1. rhombohedral Al1 Zn1 [R-3m]: r2SCAN meta-GGA modulus of rigidity 29 GPa, Young's modulus 78 GPa
2. triclinic Ca7 Mn1 O32 Ta1 W7 [P1]: r2SCAN+U+rVV10 modulus of rigidity 30 GPa, Young's modulus 79 GPa
3. cubic Te2 Zr1 [Fd-3m]: r2SCAN+D4 modulus of rigidity 19 GPa, Young's modulus 47 GPa
4. HgZnTe2 [I-42d]: r2SCAN+rVV10 modulus of rigidity 19 GPa, Young's modulus 49 GPa
5. rhombohedral Hf1 Na8 O6 [R-3]: r2SCAN meta-GGA modulus of rigidity 37 GPa, Young's modulus 96 GPa
6. monoclinic F4 In1 O2 Sb1 [P21/c]: r2SCAN+rVV10 modulus of rigidity 43 GPa, Young's modulus 103 GPa
7. CaHgC4 [P6/mmm]: r2SCAN+rVV10 modulus of rigidity 72 GPa, Young's modulus 176 GPa
8. monoclinic S3 Sc1 Se1 Si1 Tl1 [P21]: r2SCAN meta-GGA modulus of rigidity 16 GPa, Young's modulus 41 GPa
9. β-SO3 [P21/c]: r2SCAN meta-GGA modulus of rigidity 6 GPa, Young's modulus 15 GPa
10. monoclinic La2 Mo3 O12 [C2/c]: r2SCAN+U modulus of rigidity 29 GPa, Young's modulus 74 GPa
11. monoclinic Na13 Se20 Ta3 W2 [Cc]: r2SCAN+rVV10 modulus of rigidity 7 GPa, Young's modulus 19 GPa
12. monoclinic C1 N5 Ti6 [C2/m]: r2SCAN meta-GGA modulus of rigidity 205 GPa, Young's modulus 497 GPa
13. monoclinic Cu1 Rh2 Te4 [C2/m]: r2SCAN+rVV10 modulus of rigidity 31 GPa, Young's modulus 82 GPa
14. orthorhombic Cs1 Nb2 O5 [Pnma]: r2SCAN meta-GGA modulus of rigidity 31 GPa, Young's modulus 80 GPa
15. cubic Au4 Bi1 In7 [P-43m]: r2SCAN meta-GGA modulus of rigidity 20 GPa, Young's modulus 56 GPa
16. tetragonal Be3 Li1 Na1 O4 [I4/m]: r2SCAN meta-GGA modulus of rigidity 83 GPa, Young's modulus 209 GPa
17. rhombohedral Cd3 F6 S1 Sn1 [R3m]: r2SCAN meta-GGA modulus of rigidity 28 GPa, Young's modulus 77 GPa
18. tetragonal Al1 Si11 Y16 [P-4]: r2SCAN meta-GGA modulus of rigidity 44 GPa, Young's modulus 109 GPa
19. tetragonal ordered Ba0.5Ca0.5Pd2Si2 [P4/mmm]: r2SCAN meta-GGA modulus of rigidity 34 GPa, Young's modulus 86 GPa
20. Tl3V5O14 [P31m]: r2SCAN+U+rVV10 modulus of rigidity 25 GPa, Young's modulus 65 GPa
21. rhombohedral K1 Sc1 Te2 [R-3m]: r2SCAN+rVV10 modulus of rigidity 22 GPa, Young's modulus 55 GPa
22. hexagonal Be3 Cu13 Ge2 [P-6m2]: r2SCAN meta-GGA modulus of rigidity 43 GPa, Young's modulus 117 GPa
23. rhombohedral Bi6 O12 W1 [R-3]: r2SCAN+rVV10 modulus of rigidity 28 GPa, Young's modulus 75 GPa
24. ilmenite-type LiTaO3: r2SCAN+rVV10 modulus of rigidity 44 GPa, Young's modulus 114 GPa; vs expt.: LiTaO3 (R3c): Young's modulus = 200 GPa (approximate value); LiTaO3 (trigonal, R3c): shear modulus = 92.02 GPa (298 K, Hill average of measured adiabatic single-crystal elastic constants)
25. monoclinic Fe1 Ir5 La4 [C2/m]: DFT (PBEsol) modulus of rigidity 25 GPa, Young's modulus 69 GPa
26. C15 NbCo2 [Fd-3m]: r2SCAN meta-GGA modulus of rigidity 88 GPa, Young's modulus 231 GPa; vs expt.: Young's modulus = 290 GPa (nanoindentation)
27. Ni2AlGe [P21]: r2SCAN meta-GGA modulus of rigidity 63 GPa, Young's modulus 168 GPa
28. monoclinic Ag1 Cu2 K1 Na2 P2 [P2/c]: r2SCAN meta-GGA modulus of rigidity 21 GPa, Young's modulus 54 GPa
29. rhombohedral Al3 O8 V3 [R-3m]: r2SCAN meta-GGA modulus of rigidity 110 GPa, Young's modulus 281 GPa
30. Y3Pd [Pnma]: r2SCAN meta-GGA modulus of rigidity 19 GPa, Young's modulus 51 GPa
31. monoclinic As3 Cd1 Ga3 Hg1 Se2 [Cc]: r2SCAN meta-GGA modulus of rigidity 29 GPa, Young's modulus 75 GPa
32. trigonal Ba1 S2 Zn1 [P3121]: r2SCAN meta-GGA modulus of rigidity 16 GPa, Young's modulus 43 GPa